{"compound": "rhombohedral TlLi2AsCl6", "space_group": "R-3, #148", "method": "GW (G₀W₀@HSE06)", "theoretical Eg (direct) [eV]": 4.939}
{"compound": "orthorhombic LiAgTe", "space_group": "Pnma, #62", "method": "hybrid DFT (HSE06)", "theoretical Eg (direct) [eV]": 1.593}
{"compound": "tetragonal Lu2Ba2O5", "space_group": "P4/mmm, #123", "system": "under biaxial strain of +1.5% in the (001) plane", "method": "DSH+SOC", "theoretical Eg (direct) [eV]": 4.695}
{"compound": "monoclinic ZnMg2C3N6", "space_group": "C2/m, #12", "system": "at p = 16 GPa", "method": "SCAN", "theoretical Eg (direct) [eV]": 4.081}
{"compound": "trigonal Al3P2As", "space_group": "P3m1, #156", "system": "-0.75% strain applied along the [1-100] axis", "method": "r2SCANh", "theoretical Eg (direct) [eV]": 3.413}
{"compound": "rhombohedral AgMgBr3", "space_group": "R-3, #148", "method": "DFT (r2SCAN)", "theoretical Eg (direct) [eV]": 3.392}
{"compound": "triclinic iodine(III) chloride", "space_group": "P-1, #2", "system": "at p = 2 GPa", "method": "HSE06+D3", "theoretical Eg (direct) [eV]": 2.736}
{"compound": "NiAs-type magnesium telluride", "system": "[1-100]–[11-20] shear strain: +1.5%", "method": "DSH", "theoretical Eg (direct) [eV]": 2.884, "expt.": "unstrained MgTe (F-43m): band gap = 3.67 eV (2 K)"}
{"compound": "cubic FeVSb", "space_group": "F-43m, #216", "method": "PBEsol0", "theoretical Eg (direct) [eV]": 2.813}
{"compound": "triclinic PdO2F2", "space_group": "P-1, #2", "method": "rVV10", "theoretical Eg (direct) [eV]": 0.943}
{"compound": "orthorhombic hafnium(IV) fluoride", "space_group": "Fdd2, #43", "method": "rev-vdW-DF2", "theoretical Eg (direct) [eV]": 6.910}
{"compound": "trigonal InBNP", "space_group": "P3m1, #156", "system": "at p = 7.5 GPa", "method": "hybrid DFT (HSE06)", "theoretical Eg (direct) [eV]": 0.844}
{"compound": "Cu4SnP10", "space_group": "R3m", "method": "HSE12s+SOC", "theoretical Eg (direct) [eV]": 1.502}
{"compound": "tetragonal ordered Sc0.2Ga0.8N", "space_group": "I-4m2, #119", "method": "B3PW91", "theoretical Eg (direct) [eV]": 3.562}
{"compound": "rhombohedral AlInS3", "space_group": "R3m, #160", "method": "r2SCAN+D4", "theoretical Eg (direct) [eV]": 2.438}
{"compound": "orthorhombic AgNCO", "space_group": "Cmcm, #63", "system": "(100) plane strained biaxially by +2%, remaining dimensions unchanged", "method": "Hartree-Fock", "theoretical Eg (direct) [eV]": 11.09}